DFT-PBE gives ZnMnSb2O7 (C2, #5) (+0.8% uniaxial strain parallel to [010]) a mean atomic volume of 15.0 Å^3/atom.
DFT-PBE predicts that Hf3SnO8 (P2/m) (at 3 GPa) has an effective mass of electrons of 0.59 m₀.
Measurements on unstrained Sb (hexagonal, R-3m) find a density of 6.684 g/cm³ (298 K). Measurements on unstrained Sb (rhombohedral, R-3m) find a = 4.308, c = 11.274 Å (298 K). DFT-PBE gives rhombohedral Sb (R-3m) (-1.5% uniaxial strain along [1-100]) an a-axis lattice constant of 4.334 angstrom, a unit-cell parameter c of 11.55 angstrom, a density of 6.393 g cm⁻³, an avg. NN distance r_NN of 2.936 angstrom, a smallest first-neighbour distance of antimony of 2.936 angstrom and a d_max from Sb to its first coordination shell of 3.421 angstrom.
Experiment gives Al0.5Ga0.5N (alloy, P63mc) an electronic permittivity of 4.4 (film, in the basal plane, infrared ellipsometry). DFT (r2SCAN) predicts that GaAlN2 (P3m1) (-3% biaxial strain in the (0001) plane) has a mean high-frequency relative permittivity of 4.692, a long-wavelength refractive index n_∞ averaged over polarisation directions of 2.166 and a Δn (n_e − n_o) of 0.069.